Computed values

DFT (r2SCAN) gives NiSi2 (I4/mcm, #140) (on the lattice of NiAl2) (remark: doubtful) a free-carrier plasma energy in the c direction of 4.538 eV and a ρ_0λ along c of 16.16 10⁻¹⁶ Ω m². In the lab, unstrained NiSi2 (Fm-3m) shows a plasma energy of 4.6 eV (Drude fit to optical constants).